GGA-PBEsol predicts that AlB2-type MnB2 in P6/mmm (+3.38% shear strain between [0001] and [11-20]) (remark: doubtful: the result may have an error that comes from the set-up or the analysis) has a largest spin moment on one atom of 2.118 μB. Experiment gives unstrained MnB2 (P6/mmm) an ordered moment of 2.6 μB (for Mn, by neutron diffraction). HSE gives tetragonal Ag$_{2}$CoO$_{2}$S$_{2}$Sr$_{2}$ in #139 a largest spin moment on one atom of 2.641 μB. r2SCANh gives trigonal CuAcTeO6 in P312, No. 149 a largest spin moment on one atom of 1.014 μB. r2SCAN50 gives rhombohedral GdO$_{2}$Sc in #166 (P = 12 GPa) a largest spin moment on one atom of 6.851 μB.